DFT results

Crystal  Space group  Method  Remark  Total magnetic moment per atom [μB/atom]  experimental value
Hg3BeSe4  I-42m  r²SCAN  -  0.00  -
ZrNi3Ge2  Pnma  r²SCAN  -  0.00  -
Ag2BeSnTe4  I-4  r²SCAN  -  0.00  -
Ca2Pt2Ga  C2/c  r²SCAN  -  0.00  -
Li2LaTa2O7  I4/mmm  r²SCAN  -  0.00  -
SrCaYRuO6  P21  r²SCAN  -  0.00  -
MgZn3S4  P-43m  r2SCAN+rVV10  -  0.00  -
NbW2C2  R-3m  r²SCAN  -  0.00  -
YRhGe2  Immm  r²SCAN  -  0.00  -
delafossite CuFeO2  R-3m  r2SCANh  the magnetic order is undecided  0.00  saturation moment per atom = 1.25 μB (delafossite, rhombohedral, powder, in a saturating field, 8 K, pulsed-field magnetization)
Nb8TlC4  C2/m  r²SCAN  -  0.00  -
HfMo2B2  P4/mbm  r²SCAN  -  0.00  -
wurtz-stannite Ag2HgGeS4  -  HSE06  -  0.00  -
Nd2Mn3CuGe4  P-4m2  r²SCAN  4f moments left out  0.00  -
La2Ti2SiO9  C2/m  r²SCAN  -  0.00  -
Ba2ZnOsO6  Fm-3m  r²SCAN  -  0.20  -
B2 ScCd  Pm-3m  r²SCAN  -  0.00  -
HfVP  Pnma  r²SCAN  -  0.00  -
CaCdSeS  P3m1  r²SCAN  -  0.00  -
Ba2MnSi2O7  P-421m  r2SCAN+U  -  0.00  -
MnFe2Co3  P4/mmm  revTPSS  -  2.30  -
CaAg2SnS4  I-42m  r2SCAN+rVV10  -  0.00  -
Sr2HfO4  P42/ncm  PBE0  -  0.00  -
hexagonal ZnIn2S4  P-3m1  r2SCAN+rVV10  -  0.00  -
HfRhPd4  Cmmm  r²SCAN  the magnetic order is undecided  0.00  -
Ba2TaNb4O9  P4/mmm  r²SCAN  -  0.00  -
Cd2Zn2Te3Se  C2  HSE06  -  0.00  -
Hf2Te  C2/m  vdW-DF-cx  -  0.00  -
Nb3Cu  P4/nmm  r²SCAN  -  0.00  -
DyCuSn  P63mc  r²SCAN  4f moments left out  0.00  -
Te3Se  C2/m  r2SCAN+rVV10  -  0.00  -
Pd3Au2H  Imm2  r²SCAN  -  0.00  -